Computed values

Compound & Space group & Case & Method & Computed band gap [eV] & measured \\
\hline
In5Ga3Se8 & C2 & on the lattice of In5Ga3Te8 & PBEsol & 0.74 & - \\
Mn3 N1 Sn1 & R$\bar{3}$m & +2.4% biaxial strain in the (0001) plane & PBE & 0.00 & - \\
Mg1 Sc2 Tl1 & Fm$\bar{3}$m & - & PBE & 0.00 & - \\
Ag2 Cu3 Pd1 Sn2 & Pm & -1.6% uniaxial strain along [100] & LDA & 0.00 & - \\
As2 Ga1 In3 Sb2 & R3m & +1% uniaxial strain along [11-20] & PBE & 0.00 & - \\
PbGeSi2O8 & P3m1 & - & SCAN & 1.25 & - \\
Na1 O1 Rb1 & P4/nmm & at 1.5 GPa & HSE06@PBE & 2.47 & - \\
C5 Ge1 Si4 & R3m & - & GFN1-xTB (tight binding) & 2.33 & - \\
Co1 Se4 V2 & C2/m & +2% uniaxial strain along [100], other dimensions held & r2SCAN & 0.00 & - \\
SnSi7C8 & P3m1 & - & r2SCAN & 1.18 & - \\
Hf2 Mo1 N4 Nb1 & P3m1 & +0.8% biaxial strain in the (0001) plane & LDA & 0.00 & - \\
Cd1 Mg1 S4 Zn2 & P3m1 & +2% biaxial strain in the (0001) plane & r2SCAN & 2.18 & - \\
SbSI (antimony sulfide iodide) & Pnma & - & r²SCAN+rVV10 & 1.82 & band gap = 1.89 eV (paraelectric orthorhombic Pnma, single crystal, 300 K, optical absorption spectroscopy) \\
Mg2 O3 Zn1 & Immm & +1% biaxial strain in the (010) plane & PBE & 2.56 & - \\
C (carbon) & Fmmm & - & rVV10 & 0.00 & C (diamond II, Fd-3m): band gap = 5.47 eV \\
21R-carborundum & - & - & GFN1-xTB (tight binding) & 2.18 & band gap = 2.86 eV (21R, exciton energy gap, at 4.2 or 6 K) \\
Cd2 S1 Se1 & P$\bar{4}$m2 & - & GW (G0W0@PBE) & 1.56 & - \\
Nb$_2$O$_5$ (niobia) & Pmmn & +1% uniaxial strain along [001] & HSE06@PBE & 4.23 & Nb2O5 (phase not stated): band gap = 3.4 eV (n-type) \\
Hg2 S2 Se1 Zn1 & P3m1 & - & r²SCANh+D4 & 0.43 & - \\
Al2 As1 P1 & P2$_1$/m & - & HSE06@PBE & 0.93 & - \\
perovskite KZnF3 & Pm-3m & -2.25% uniaxial strain along [001] & GW (G0W0@PBE) & 7.27 & - \\
Ta$_2$O$_5$ (tantalum(V) oxide) & Pmm2 & +3% uniaxial strain along [010], other dimensions held & PBEsol & 1.88 & unstrained Ta2O5 (phase not stated): band gap = 4.2 eV (300 K) \\
Hf2 Ni1 Si8 Ti1 & Pm & - & PBE & 0.00 & - \\
Al1 Ga3 In1 N5 & R3m & - & r²SCAN+rVV10 & 1.11 & - \\
Hf2 S1 Se5 Zr1 & P3m1 & +1% uniaxial strain along [0001], other dimensions held & r²SCAN+rVV10 & 0.64 & - \\
C2 Pb1 Si1 Y6 & P4/mmm & - & LDA & 0.00 & - \\
F3 Mo1 N3 W1 & Cm & - & PBEsol & 0.00 & - \\
S4 Sb1 V1 & P$\bar{6}$m2 & - & HSE06 & 0.00 & - \\
Al2 As2 Ga3 N3 & R3m & - & LDA & 0.00 & - \\
Al1 B1 N1 Sb1 & R3m & at 4 GPa & LAK & 0.00 & - \\
Ag1 As1 O3 & C2/c & +3.6% shear strain between [100] and [010] & PBE0@PBE & 2.99 & - \\
Br1 F1 Pb1 & P4/nmm & on the lattice of PbFCl & PBE0 & 4.29 & - \\